1. Ga1 Si1 Ta6 (Pm-3): SG4 formation enthalpy -0.22 eV/atom
2. Ca2Cu2SbAs (P-6m2): HSE06 mean atomic volume 21.9 Å^3/atom
3. zinc-blende GaAs (F-43m), +1.5% shear strain between [110] and [001]: HSE06 calculated smallest valence-to-conduction band gap at the same k-point 1.326 eV, strain energy E<sub>s</sub> 0.981 meV/atom, τ 0.912 GPa [experiment: unstrained GaAs (cubic, F-43m): band gap 1.35 eV]
4. Ag1 Al1 (P4<sub>2</sub>/mmc): HSE06 mean atomic volume 16.8 Å^3/atom [experiment: Ag1 Al1 (R-3m): volume 17.18 Å³/atom (diffraction)]
5. Al2 Cu1 Zr1 (Cmcm): PET-OMat-S (machine-learned potential) lowest Γ-point phonon frequency excluding acoustic modes (imaginary reported as negative) 105.9 cm^-1
6. C1 N4 Ta4 V1 (P3m1): LDA D(E) averaged from about 0.2 eV below to about 0.2 eV above E<sub>F</sub> 0.353 states/eV per atom
7. Al4 As3 Ga2 P3 (Pmm2): LDA mean atomic volume 21.2 Å^3/atom
8. CaMgRh2Ge2 (P-3m1): PBEsol+DMFT largest paramagnetic-state d-shell local moment at long times 0.052 μB, largest unscreened (instantaneous) d-shell local moment 1.103 μB, quasiparticle mass renormalisation 1.062
9. Ag1 Au4 In1 (C2/m), ε = +1.6% along [001], all other strain components zero: LDA calculated E<sub>g</sub> 0.00 eV
10. Ge1 Mg2 Te4 (I-42m): r²SCAN lowest Γ-point phonon frequency excluding acoustic modes (imaginary reported as negative) 47.36 cm^-1
11. metallic silver (Ag) (R-3m): WC D(E) averaged from about 0.2 eV below to about 0.2 eV above E<sub>F</sub> 0.280 states/eV per atom
12. Ba2AsCl (P4/mmm): r²SCAN (remark: without LO-TO splitting) highest phonon wavenumber at q = 0 (without LO–TO splitting) 158 cm^-1
13. Cd1 Hg5 S2 Se4 (P1): GGA-PBEsol (remark: without LO-TO splitting) highest phonon wavenumber at q = 0 (without LO–TO splitting) 265 cm^-1
14. Ag2 Ga1 O4 Sb1 (P-3m1): MACE-MPA-0 (machine-learned potential) mean atomic volume 14.8 Å^3/atom
15. ordered Cs<sub>0.75</sub>Rb<sub>0.25</sub>NaSe<sub>0.5</sub>Te<sub>0.5</sub> (I4mm): LDA hole conductivity effective mass (directional harmonic mean) 0.865 m_e
16. Mo1 O6 Ta1 V2 (R3): PBEsol+DMFT calculated E<sub>g</sub> 0.34 eV